First-principles data

compound & symmetry & system & method & remark & result & experiment \\
\hline
triclinic Mn13Ge2 & #2 & - & DFT-PBEsol & the magnetic order is undecided & magnetization M 0.03 μB per atom & - \\
orthorhombic Ba2GeO4 & #33 & - & DFT-r2SCAN & - & magnetization M 0.00 μB per atom & - \\
tetragonal MgBeS2 & #122 & face: (1 1 0), atoms: as cut & a search for surface states (r²SCAN) & - & computed Eg(surface) 3.40 eV & - \\
cubic HfZn(100) & #221 & - & DFT-r2SCAN & - & E_surf 2.10 J/m^2 & - \\
α-B2O3 & - & - & r²SCAN+rVV10 & - & bulk modulus K 60 GPa & B2O3 (amorphous): bulk modulus 13 GPa (adiabatic) \\
Heusler Co2NbAl & - & - & DFT-r2SCAN & - & magnetization M 0.50 μB per atom & saturation moment per atom 0.3375 μB \\
tetragonal LaPt3As(201) & #129 & - & DFT-r2SCAN & - & *OH adsorption energy ΔE from r2SCAN -0.73 eV; *OOH adsorption energy ΔE from r2SCAN 2.56 eV; ΔEad(OH) − ΔEad(OOH) from DFT with r²SCAN -3.291 eV & - \\
rhombohedral Y6IrO12 & #148 & - & DFT-r2SCAN & - & Wulff shape elongation 1; flatness of the equilibrium crystal shape 1.22; percentage area of the main crystallographic form in the equilibrium habit 59 %; mean surface energy of the equilibrium morphology 1.077 J/m^2; 5 nm particle formation energy -3.132 eV/atom; particle sphericity from the Wulff construction 0.86 & - \\
tetragonal ordered In0.5Al0.5Se & #140 & - & r²SCAN+rVV10 & - & average volume per atom 25.3 Å3/atom & - \\
Ti5Sn3O & P63/mcm & - & DFT-r2SCAN & - & magnetization M 0.00 μB per atom & - \\
WO3 & Pbcm & N on O's site & r²SCAN, against HSE06's band edges & - & donor level below the CBM 1.27 eV; energy separation between the deepest defect level and the nearest band edge 1.27 eV; acceptor charge transition level referenced to the VBM 1.63 eV; defect capture barrier Eb (classical) 0.05 eV; photon energy at the acceptor emission maximum 0.46 eV & - \\
tetragonal Nb5GaSb2 & #140 & - & DFT-r2SCAN & −2.63 eV and −2.19 eV on other faces & energy of fluorine adsorption with the regularized-restored SCAN (r²SCAN) functional -2.286 eV & - \\
Bi16TiO19(SO3)7 & P1 & - & DFT-HSE06 & - & computed bandgap 3.61 eV & - \\
trigonal W2Al(10-12) & #164 & - & DFT-r2SCAN & - & E_surf 2.89 J/m^2 & - \\
Zr2N2S & P-3m1 & - & DFT-HSE06 & - & computed direct band gap 2.60 eV & - \\
orthorhombic ZrCoAs & #62 & - & DFT-r2SCAN & the magnetic order is undecided & maximum atomic magnetic moment μ_max 0.47 Bohr magnetons; volume magnetization μ0M 0.00 T; absolute spin polarisation at the Fermi level 0.00 %; lowest energy among non-FM spin configurations, referenced to FM -2 meV per magnetic atom & - \\
monoclinic ordered GdTa0.125Nb0.875O4 & #5 & - & DFT-r2SCAN & - & formation energy from the elements -3.42 eV/atom & - \\
Ag2SiTe3 & Imm2 & (100) surface & r²SCAN+rVV10 & - & E_vac − E_VBM 5.06 eV & - \\
orthorhombic Sr23Hf4RuO32(001) & #65 & - & DFT-r2SCAN & - & E_surf 0.65 J/m^2 & - \\
triclinic ordered GeSe0.875S0.125 & #2 & substitutional Sb impurity at the Ge site & the study of a defect in HSE06 (with r²SCAN+rVV10's lattice and size correction) & - & donor level below the CBM (HSE06) 0.14 eV; deepest defect energy level above the VBM or below the CBM, whichever is closer (DFT-HSE06) 0.14 eV & - \\
AcNbO4 & I41/a & - & DFT-r2SCAN & - & bulk modulus K 110 GPa & - \\
orthorhombic Sc4SbS2(130) & #63 & - & RPBE & - & N adsorption energy (RPBE) -2.38 eV & - \\
hexagonal ScHf5 & #189 & - & DFT-r2SCAN & - & magnetization M 0.00 μB per atom & - \\
cubic Li3In & #225 & - & r²SCAN+rVV10 & - & average volume per atom 18.1 Å3/atom & - \\